Crystal; Space group; System; Method; V/N [Å^3/atom]; measured
WC-type MoP; -; P = 10 GPa; LDA; 13; MoP (P-6m2) at ambient pressure: volume = 14.35 Å³/atom (diffraction)
ordered In0.4Ga0.6As; R3m; -; PW91; 27; -
LaAl2Ge2; P-3m1; -; PBE+D3(BJ); 22; volume = 22.43 Å³/atom (diffraction)
Mn6ZnSi4; R-3m; -; GGA-PBE; 12; -
CaF2; Pnma; -; PET-OMAD-S (machine-learned potential); 12; CaF2 (Fm-3m): volume = 13.58 Å³/atom (diffraction)
3C-Ag; -; -; GGA-PBE; 18; volume = 17.05 Å³/atom (293 K, diffraction)
ordered Hf0.5Ti0.5S2; I-4m2; -; GGA-PBE; 22; -
melonite (NiTe2); -; -; LDA; 21; volume = 22.94 Å³/atom (diffraction)
HfZr2O6; C2; uniaxially strained by -2.4% along [100]; PET-OMat-S (machine-learned potential); 25; -
Au2CuSn3; P-3m1; -; PET-OMat-S (machine-learned potential); 22; -
ordered MgSn0.5Ge0.5O3; Cm; biaxial ε_∥ = -1.5%, (100) plane; PET-OMat-S (machine-learned potential); 12; -
SrIn2Se4; Cccm; -; vdW-DF-cx; 29; -
CaLu2Ni2In7; R-3m; -; GGA-PBE; 23; -
AgCrS2; R3m; uniaxially strained by -0.75% along [1-100]; SevenNet-0 (machine-learned potential); 18; unstrained AgCrS2 (R3m): volume = 17.93 Å³/atom (4 K, diffraction)
Co2Ni3Si10; R-3m; uniaxially strained by +1% along [0001]; LDA; 13; -
Au2In; P6_3/mmc; -; MACE-MPA-0 (machine-learned potential); 20; -